Calculated properties

KRb₃Br₄F₄ [Amm2, orthorhombic] | WC | calculated electronic band gap: 2.08 eV
Cs₂PdTe₂ [Immm, orthorhombic] | hybrid DFT (HSE06) | calculated electronic band gap: 1.29 eV
CaAg2Ge2 [I4/mmm], -1% uniaxial strain along [110] | hybrid DFT (HSE06) | calculated electronic band gap: 0.00 eV
Cd2PbZnSe4 [I-42m] | HLE17 | calculated electronic band gap: 1.65 eV
Cd₂SiGePAs₃ [P1, triclinic] | PBE0 | calculated electronic band gap: 1.85 eV
CsRbAgSb [Ama2, orthorhombic], (001)-plane biaxial strain: +3%, cell clamped out of plane | GW (G0W0@HSE06) | calculated electronic band gap: 1.99 eV
Ca₅Se₄Te [I4/m, tetragonal], -2% equibiaxial strain in (001) | hybrid DFT (HSE06) | calculated electronic band gap: 2.73 eV
MgCdHg₂S₄ [I4̄2m, tetragonal] | HISS | calculated electronic band gap: 2.17 eV
Mg₂Cd₂Zn₂Se₃S₃ [P1, triclinic] | HISS | calculated electronic band gap: 3.22 eV
LiAlSnS4 [I-4] | HISS | calculated electronic band gap: 4.36 eV
HfNbAg [P4/nmm, tetragonal] | DFT-LDA | calculated electronic band gap: 0.00 eV
Y2Pt3Zn [R-3m] | DFT (r2SCAN) | calculated electronic band gap: 0.00 eV
Cs4Na2Li2TeSe3 [Fmm2], at 3 GPa | hybrid DFT (HSE06) | calculated electronic band gap: 3.20 eV
BeZnGe₂P₂As₂ [P1, triclinic] | hybrid DFT (HSE06) | calculated electronic band gap: 1.60 eV
Hg₅S₂SeTe₂ [C2/m, monoclinic] | hybrid DFT (HSE06) | calculated electronic band gap: 0.00 eV
Pb₄CdSTe₄ [R3̄m, rhombohedral], under 8 GPa pressure | hybrid DFT (HSE06) | calculated electronic band gap: 0.49 eV
SrZn₂GaSi [I4mm, tetragonal], +2.4% uniaxial deformation along [100], cell otherwise fixed | HSE12s | calculated electronic band gap: 0.00 eV
Ru2CoAl3 [P4/mmm] | DFT (PBEsol) | calculated electronic band gap: 0.00 eV
KGaSnS₄ [I4̄, tetragonal], -0.75% equibiaxial strain in (001) | DFT (PBEsol) | calculated electronic band gap: 2.48 eV; vs observed: unstrained KGaSnS4 (cubic, Pa-3): band gap = 2.1 eV
chalcopyrite silver aluminium sulfide | WC | calculated electronic band gap: 1.78 eV; vs observed: band gap = 3.13 eV (single crystal, room-temperature gap)
ilmenite zinc metastannate | hybrid DFT (HSE06) | calculated electronic band gap: 3.36 eV; vs observed: optical gap = 3.7 eV (at an unstated temperature, by optical absorption)
ZrMo₂AlN₄ [P3m1, trigonal] | hybrid DFT (HSE06) | calculated electronic band gap: 0.00 eV
Sn₂HfGeAs₄ [Cm, monoclinic] | DD-RSH-CAM | calculated electronic band gap: 0.69 eV
Ag₂TeBr₆ [R3̄, rhombohedral] | DFT-LDA | calculated electronic band gap: 1.36 eV